According to r2SCAN, orthorhombic BaO (Cmcm, #63) has a density of 5.57 g cm⁻³, an energy relative to the most stable decomposition products of 46 meV atom⁻¹ and a cohesive energy of 5.15 eV atom⁻¹. Measurements on BaO (Fm-3m) find a cohesive energy of 241 kcal/mol (298 K). Measurements on BaO (halite, Fm-3m) find a density of 6.09 g/cm³ (calculated from molar volume).

According to the learned potential PET-MAD, at its own relaxed structure and not DFT's, orthorhombic Li2MgTeBr2 (Cmc21, #36) has an equilibrium volume predicted by a machine-learned interatomic potential of 28.49 Å^3/atom, a MLFF-predicted E_form after MLFF relaxation of -1.488 eV atom⁻¹ and a ΔE_MLIP vs. competing phases (all phases MLIP-relaxed) of 36 meV atom⁻¹.

According to PBEsol, cubic Ho3MgC (Pm-3m, #221) has a thermal pressure coefficient at 300 K (PBEsol) of 1.67 MPa/K and a magnitude of (∂P/∂T)_V at 300 K from PBEsol of 1.67 MPa/K.

According to r2SCAN, Tl3(CO3)F (P63/m) has a density of 7.82 g cm⁻³, an energy relative to the most stable decomposition products of 6 meV atom⁻¹ and a cohesive energy of 4.29 eV atom⁻¹.

At the PBEsol, at 300 K with vibrations level, tetragonal PrPdIn5 (P4/mmm, #123) shows a finite-temperature volume V at 300 K (DFT-PBEsol, vibrations included) of 23.91 Å^3/atom.

At the PBE level, CaRh2Sn (Fm-3m) shows a formation energy of -0.53 eV atom⁻¹.

At the r2SCAN level, hexagonal AgAu (P-6m2, #187) shows a density of 14.55 g cm⁻³, an energy relative to the most stable decomposition products of 28 meV atom⁻¹, a cohesive energy of 3.20 eV atom⁻¹ and a N(EF) of 0.28 per eV per atom.

At the r2SCAN level, cubic LiCuO (F-43m, #216) shows a formation energy of -0.88 eV atom⁻¹. In the lab, LiCuO (I4/mmm) shows a formation enthalpy of -391.9 kJ/mol (powder, 298 K, oxide melt drop solution calorimetry).

At the r2SCAN level, Rh2S3 (R-3c) shows a bulk modulus of 154 GPa.

At the r2SCAN level, orthorhombic LiCaAs (Pnma, #62) shows a CBM effective mass of 0.63 m_e.

At the HSE06 level, rhombohedral Tl3SbTe3 (R3m, #160) shows a calculated band gap Eg of 0.84 eV.

According to r2SCAN, hexagonal NbBeGe (P63/mmc, #194) has a mean atomic volume of 13.6 Å^3/atom.